Computed values

Task: estimate the r2SCAN result for Li2PbSe2 (No. 164).
Answer: net moment 0.0 μB per atom

Task: estimate the an independent-particle absorption spectrum (r2SCAN, shifted to HSE06's gap) result for ScSBr (P42/mmc).
Answer: birefringence at 589 nm 0.187, refractive index at 589 nm 2.44 and computed height of the onset of absorption above the band gap 0.82 eV

Task: estimate the PBEsol with the coupling to phonons result for Nb3Re3Si2B (P-62m).
Answer: Sommerfeld coefficient γ 22.51 mJ/(mol K²)

Task: estimate the r2SCAN+rVV10 result for BaSn3I8 (R-3m).
Answer: lowest optical vibration 12 cm⁻¹ and top vibration frequency 150 cm⁻¹

In the lab, CuI (F-43m) shows an electron mass of 0.3 m_e (quoted handbook value). In the lab, CuI (γ, F-43m) shows a hole mass of 1.4 m_e.
Q: What does a calculation of effective masses (r2SCAN on HSE06+D3's structure, without spin-orbit coupling) give for anti-litharge CuI?
A: The mean hole mass is 0.71 mₑ, the density-of-states mass of the electrons is 0.23 mₑ, the electron mass in the lightest direction is 0.22 mₑ, the electron mass in the heaviest direction is 0.27 mₑ, the electrons' distance to the next band at their edge is 1.07 eV and the density-of-states mass of the holes is 1.52 mₑ.

Q: What does r2SCAN+rVV10 give for CuTe2Br (P21/c)?
A: The hole mass in the heaviest direction is 2.43 mₑ, the holes' distance to the next band at their edge is 0.15 eV, the electrons' least distance to the next band, among the states near their edge is 0.23 eV, the holes' least distance to the next band, among the states near their edge is 0.00 eV and the mean electron mass within the layers is 0.95 mₑ.

Task: estimate the r2SCAN result for IrMo6Si (No. 200).
Answer: energy of formation -0.2 eV per atom

Task: estimate the vdW-DF-cx result for AsTe2Zr2 (No. 166).
Answer: energy of formation -1.1 eV per atom

Task: estimate the r2SCAN, from the optical spectrum result for BaPdO2 (P4/mmm).
Answer: plasma energy of the free electrons 2.89 eV

Q: What does PBEsol with the coupling to phonons give for Ac4Bi3Po (Pm-3m)?
A: The Sommerfeld coefficient γ is 6.66 mJ/(mol K²).

Q: What does PBE give for AgPdTh (No. 139)?
A: The lowest plasma frequency of any direction is 3.47 eV, the highest plasma frequency of any direction is 3.55 eV, the root-mean-square Fermi velocity is 3.52 10⁵ m/s, the resistivity times mean free path is 15.3 10⁻¹⁶ Ω m², the resistivity times mean free path, along the best axis is 14.8 10⁻¹⁶ Ω m² and the resistivity times mean free path, along the worst axis is 16.3 10⁻¹⁶ Ω m².

Q: What does r2SCAN give for FMg3N3Zr (No. 221)?
A: The net moment is 0.0 μB per atom.

Task: estimate the r2SCAN result for FO3PPb (No. 9).
Answer: volume 14 Å³ per atom

Task: estimate the r2SCAN, harmonic result for cubic perovskite CsCaF3 (Pm-3m).
Answer: lowest optical phonon at Γ (negative if imaginary) by r2SCAN 95 cm⁻¹, highest phonon at Γ without the LO shift by r2SCAN 370 cm⁻¹, lowest phonon among the waves that double the cell (negative if imaginary) by r2SCAN 60 cm⁻¹, most imaginary phonon (negative, or 0 if there is none) by r2SCAN 0 cm⁻¹, top of the phonon spectrum by r2SCAN 454 cm⁻¹ and mean phonon frequency by r2SCAN 191 cm⁻¹

In experiments on O2Zr (monoclinic, P21/c), the highest zone-centre phonon is 753 cm⁻¹ (powder, Raman spectroscopy).
Q: What does r2SCAN give for rutile-type O2Zr (No. 136) (remark: without LO-TO splitting)?
A: The top optical phonon is 779 cm⁻¹.

Q: What does PBEsol with the coupling to phonons, with spin-orbit coupling give for PaAs (Fm-3m)?
A: The Sommerfeld coefficient γ, with spin-orbit coupling is 7.31 mJ/(mol K²).